According to rev-vdW-DF2, GaAlNBi [No. 31] (+3.6% (010) biaxial strain) (remark: doubtful) has an E_strain of 21.37 meV/atom.

According to LDA, LaRhSi2 [Cmcm] (+2% uniaxial strain along [010]) has a density of states within about 0.2 eV of the Fermi energy of 0.560 states/eV per atom.

According to SOGGA, AgCuInGaSe4 [I-4] (+3% biaxial strain in the (100) plane) has a mean atomic volume of 24.3 Å³ per atom.

According to PBEsol, ZnSnPb2Se4 [No. 123] (using the Pb2SnZnS4 cell parameters) has a calculated E_gap of 0.00 eV.

At the r2SCAN+D3(BJ)-ATM level, Sc4AsS4 [No. 12] (+4.5% [100] uniaxial strain) shows a mean atomic volume of 20.6 Å³ per atom.

According to PET-OMat-S (machine-learned potential), Ru2LuGeC [No. 63] has a mean atomic volume of 15.4 Å³ per atom.

According to rVV10, SnTiS2Se2 [No. 8] has a density of states within about 0.2 eV of the Fermi energy of 0.237 states/eV per atom.

Experimentally, unstrained HfCu2Te3 (C2/m) has a volume of 24.42 Å³/atom (diffraction). According to r2SCAN, HfCu2Te3 [No. 12] (-2.4% [100] uniaxial strain) has a mean atomic volume of 24.7 Å³ per atom.

According to r2SCAN, WNiSb2 [No. 194] has an elastic stiffness coefficient c33 of 227.0 GPa, an elastic stiffness coefficient c44 of 112.2 GPa, a polycrystalline Poisson's ratio ν (Hill average) of 0.290, a polycrystalline P-wave velocity of 4.598 km/s, a polycrystalline transverse sound velocity of 2.499 km/s and an elastic-constant Debye temperature T_D of 312.5 K.

At the LDA level, Li6TeO6 [No. 148] shows a mean electronic dielectric constant ε_∞ of 2.841, a mean long-wavelength refractive index of 1.685 and a refractive index difference n_e − n_o of -0.022.

According to PBEsol, MnPd11 [Immm] (spins alternating (001) planes) (remark: doubtful) has a total energy relative to the ferromagnetically initialized calculation of -18.28 meV per Mn atom.

According to HSE06, FeCo10Ni [Pmm2] (at 20 GPa) has a density of states within about 0.4 eV of the Fermi energy of 0.318 states/eV per atom, a spin polarization near the Fermi level of -38.16 % and a largest single-site spin moment (m_max) of 3.146 μ_B.

According to SevenNet-l3i5 (machine-learned potential), Ti8MnWCo2 [C2/m] (+4.5% shear strain between [100] and [010]) has an E_strain of 4.110 meV/atom and a shear stress σ_s of 1.966 GPa.

According to MS0, GaHg2CuSe3S [No. 9] (remark: doubtful: it includes the strain energy of another functional's geometry) has a formation energy from the elements of -0.33 eV atom⁻¹.

At the LDA level, NbInF8 [No. 38] shows a calculated E_gap of 3.59 eV.

At the PBEsol level, Pb2Si5C [P3m1] shows a mean atomic volume of 21.4 Å³ per atom.